Simulation summary

lithium chloride (space group P63mc, #186) by DFT (PBEsol) => ρ 1.718 g cm⁻³, ⟨d_NN⟩ 2.369 Å, unit-cell edge length a 3.910 Å, cell length c 6.192 Å, average distance from the Li site to its 4 nearest neighbors 2.371 Å [measured: LiCl (Fm-3m): density 2.068 g/cm³ (single crystal, 295 K); LiCl (P63mc): a = 3.852, c = 6.118 Å (film, 223 K, powder X-ray diffraction)]
Co2NiSi2 (space group P3m1, #156) by DFT-LDA => ρ 6.844 g cm⁻³, ⟨d_NN⟩ 2.253 Å, unit-cell edge length a 3.723 Å, cell length c 4.703 Å, average distance from the Si site to the atoms in its nearest-neighbour shell 2.390 Å
GaInSb2 (space group Cm, #8) by DFT (PBE) => ρ 5.353 g cm⁻³, ⟨d_NN⟩ 2.742 Å, unit-cell edge length a 16.83 Å, cell length b 4.533 Å, cell length c 7.852 Å, lattice angle β of the conventional cell 117.6 °
CaZnO2 (space group P3m1) by DFT (PBEsol) => ρ 3.967 g cm⁻³, ⟨d_NN⟩ 2.036 Å, unit-cell edge length a 3.493 Å, cell length c 16.33 Å, average distance from the Ca site to its 4 nearest neighbors 2.181 Å
TaCrO2S2 (space group Cmmm, #65) by DFT (PBE) => ρ 6.257 g cm⁻³, ⟨d_NN⟩ 2.143 Å, unit-cell edge length a 6.539 Å, cell length b 8.499 Å, cell length c 3.143 Å, average distance from the Ta site to its 2 nearest neighbors 2.019 Å
Ba2SrSn3O9 (space group P-3m1) by DFT (PBE) => ρ 6.616 g cm⁻³, ⟨d_NN⟩ 2.249 Å, unit-cell edge length a 5.890 Å, cell length c 7.205 Å, average distance from the Sn site to its 3 nearest neighbors 2.080 Å
gallium-III (space group I4/mmm, #139) by DFT (PBE) => ρ 6.130 g cm⁻³, ⟨d_NN⟩ 2.982 Å, unit-cell edge length a 3.004 Å, cell length c 4.185 Å, average distance from the Ga site to its 12 nearest neighbors 2.989 Å [measured: Ga (orthorhombic, Cmce): density 5.904 g/cm³]
FeZrSr2O6 (space group Fm-3m, #225), under uniaxial strain of +1.6% in the [110] direction by DFT (PBE) => ρ 5.524 g cm⁻³, ⟨d_NN⟩ 2.092 Å, shortest O nearest-neighbour distance 1.885 Å, largest O–ligand distance in the first coordination shell 2.085 Å, average lateral strain -0.413 %
Ni6Sn2BiSb (space group Pmm2) by r2SCAN meta-GGA => ρ 9.697 g cm⁻³, ⟨d_NN⟩ 2.493 Å, unit-cell edge length a 4.188 Å, cell length b 5.165 Å, cell length c 7.286 Å, average distance from the Sn site to its 8 nearest neighbors 2.698 Å
InBN2 (space group Cm, #8) by DFT (PBE) => ρ 6.141 g cm⁻³, ⟨d_NN⟩ 1.744 Å, unit-cell edge length a 11.19 Å, cell length b 2.999 Å, cell length c 5.523 Å, lattice angle β of the conventional cell 116.3 °
Pd4GeSi3 (space group R3, #146) by DFT (PBE) => ρ 8.075 g cm⁻³, ⟨d_NN⟩ 2.571 Å, unit-cell edge length a 6.873 Å, cell length c 8.786 Å, average distance from the Pd site to its 13 nearest neighbors 2.831 Å
Fe2Co4GePb (space group P4/mmm, #123) by DFT (PBEsol) => ρ 10.62 g cm⁻³, ⟨d_NN⟩ 2.472 Å, unit-cell edge length a 3.931 Å, cell length c 6.345 Å, average distance from the Pb site to its 8 nearest neighbors 2.645 Å